InGa2Zn (#123) was studied in r²SCAN, where its V/N equals 19.7 Å3/atom. Within r²SCAN, ditungsten nitride (W2N) (#194) is found to have a V/N of 12.1 Å3/atom. HgZn2Te3 (#156) was studied in r²SCAN, where its V/N equals 30.8 Å3/atom. Cd3Hg2Te5 (I-4m2) was studied in GGA-PBEsol, where its V/N equals 34.3 Å3/atom. Within PBEsol+D4, Cs6OTe2 (#164) is found to have a V/N of 39.6 Å3/atom. MgGa2PbN4 (I-42m) was studied in GGA-PBEsol, where its V/N equals 13.1 Å3/atom. ordered Mg0.5Zn0.5O (#129) (at p = 4.5 GPa) was studied in rigid-ion Morse (force field), where its V/N equals 9.1 Å3/atom. Within GGA-PBEsol, Mg3Be3Se4Te2 (#156) is found to have a V/N of 23.2 Å3/atom. SbInS3 (#161) was studied in SCAN+rVV10, where its V/N equals 24.4 Å3/atom. TiCoS2 (#162) was studied in GGA-PBEsol (remark: doubtful), where its V/N equals 13.7 Å3/atom. AlBN2 (#160) (uniaxial [0001] strain of -1.5%) was studied in GGA-PBEsol, where its V/N equals 8.1 Å3/atom. VGeO4 (#82) (uniaxial [001] strain of -2%) was studied in r²SCAN, where its V/N equals 17.8 Å3/atom. IrPtCu2Al4 (#156) was studied in r2SCAN+SOC, where its V/N equals 14.5 Å3/atom. ordered Ga0.5Al0.5As0.5Sb0.5 (#156) was studied in PET-OMAD-S (machine-learned potential), where its V/N equals 25.7 Å3/atom. Within HSE, BaSrMo2O8 (Pm) (+0.8% biaxial strain in the (100) plane) is found to have a V/N of 16.9 Å3/atom. Within PET-OMAD-S+D3(BJ) (machine-learned potential), TlSiS3 (#162) is found to have a V/N of 20.8 Å3/atom. Within PET-MAD-S 1.6 (machine-learned potential), PbCd2SSe2 (P-3m1) is found to have a V/N of 24.0 Å3/atom. Within HSEsol, TiNb2Sb (#131) is found to have a V/N of 17.5 Å3/atom. Within r²SCAN, SrCaZrPbO6 (#146) (uniaxial [1-100] strain of -1.6%) is found to have a V/N of 14.0 Å3/atom. ordered Ga0.75Al0.25As0.5Sb0.5 (#160) was studied in GAM, where its V/N equals 28.0 Å3/atom. Within HSE, Ga5N3As2 (#160) (+1% equibiaxial strain in (10-10)) is found to have a V/N of 15.7 Å3/atom. Within GGA-PBEsol, NaAgIn2Se3Te (#1) is found to have a V/N of 29.9 Å3/atom. hcp indium (#194) was studied in GGA-PBEsol, where its V/N equals 25.7 Å3/atom. Experiment gives In (I4/mmm) a volume of 26.14 Å³/atom (diffraction). Within GGA-PBEsol, Zn3S2Se (#119) is found to have a V/N of 20.2 Å3/atom. Within r²SCAN, Cd2La3In (#123) is found to have a V/N of 30.6 Å3/atom. NbIrZn (#63) was studied in r²SCAN, where its V/N equals 15.7 Å3/atom. strontium oxide (SrO) (#194) was studied in r²SCAN, where its V/N equals 16.9 Å3/atom. Experiment gives SrO (Fm-3m) a volume of 17.19 Å³/atom (298 K, diffraction). ZrTe (P-6m2) (+2.4% biaxial strain in the (10-10) plane) was studied in LDA, where its V/N equals 23.7 Å3/atom. Experiment gives unstrained ZrTe (P-6m2) a volume of 23.68 Å³/atom (diffraction). Within GGA-PBEsol, YCuRh2C (#123) is found to have a V/N of 13.9 Å3/atom. Within optPBE-vdW, InGa4PBi4 (#160) is found to have a V/N of 32.5 Å3/atom. Within SCAN+rVV10, RuPt3 (#123) is found to have a V/N of 14.3 Å3/atom. Within r2SCAN+rVV10, Sc3Ru2Ni (#123) is found to have a V/N of 15.9 Å3/atom.